Ni2Ga2Al, (11-20) film, about 8 Å thick (on the ordered crystal's own axes) by MS-B86bl => work function φ 4.64 eV
TiZnBaSe₄ [P4/nbm], (100) slab, 4.1 Å film by HISS => theoretical min. direct gap 3.440 eV
Ta₄N₅ [I4/m], As-on-N substitution (4-fold site), 1 in 20 by MACE-MPA-0 (machine-learned potential) => substitution energy E_sub 2.65 eV
PtScMg [P31m], Pd-on-Pt substitution (next to 6 Mg and 3 Sc), 1 in 18 by r2SCAN+SOC (remark: doubtful: it includes the strain energy of another functional's geometry) => substitution energy E_sub 0.89 eV
Cu2GeS3 [Imm2], (010) surface, 5.5 Å film by HSE06 => theoretical min. direct gap 1.069 eV [experiment: bulk Cu2GeS3 (Cc): band gap 1.65 eV (powder, 295 K, quantum-efficiency edge)]
Mg2SiGePAs3 [P1] by PBEsol => alloy formation enthalpy from the C2 parent compounds Mg₂Si₂PAs₃ and Mg₂Ge₂PAs₃ -0.488 meV atom⁻¹
alpha-PbO2 [Pbcn], Mg substituting for Pb, 25% Mg by B3PW91 => theoretical maximum gap around the Fermi energy 0.934 eV [experiment: undoped PbO2 (β, P42/mnm): optical gap 1.7 eV]
BiSbAs₂ [R3m], S-on-As substitution (next to 3 Sb), 1 in 14 by LDA => N(E) within ~0.4 eV of EF 0.286 states/eV per atom
GaZn₂PN₄ [I4̄] by PBEsol => hole effective mass (harmonic mean over directions) 1.009 m_0, modulus of rigidity (Hill average) 104.5 GPa, Young's modulus E in the Hill approximation 266.2 GPa, C11 287.1 GPa, C12 140.9 GPa
Zn₁₂ZrHfY₂ [P6̄m2] by PET-OMat-S (machine-learned potential) => modulus of rigidity (Hill average) 16.97 GPa, Young's modulus E in the Hill approximation 47.70 GPa, C11 95.72 GPa, C12 85.59 GPa, C13 61.61 GPa, C33 149.8 GPa
BaCaAs2 [P-6m2] by PET-OMat-S+D3(BJ) (machine-learned potential) => modulus of rigidity (Hill average) 18.93 GPa, Young's modulus E in the Hill approximation 48.98 GPa, C11 59.40 GPa, C12 36.32 GPa, C13 22.44 GPa, C33 75.55 GPa
IrCoLaGe₂ [I4̄m2] by r2SCAN+rVV10 => formation enthalpy -0.69 eV atom⁻¹
ZrHfS₂Se₂ [C2/m], two-dimensional crystal, 2 layers by HSE03 (remark: doubtful: the result may have an error that comes from the set-up or the analysis) => average electron effective mass 0.44 m_0
HfZrSn2S8 [P2/m], neutral Sn vacancy (site 2 of 2), 24-atom cell by vdW-DF-C09 => net μ_spin per cell 0.001 μB, largest single-site spin moment (m_max) 0.000 μB
PtTi [P4/mmm], (110) slab, 9.8 Å film by HSE06 (remark: doubtful: it includes the strain energy of another functional's geometry) => surface energy 2.34 J/m2
Bi₂Zr₆Mg [P31m], neutral native Mg interstitial, 27-atom cell by r²SCAN => N(E) within ~0.4 eV of EF 0.710 states/eV per atom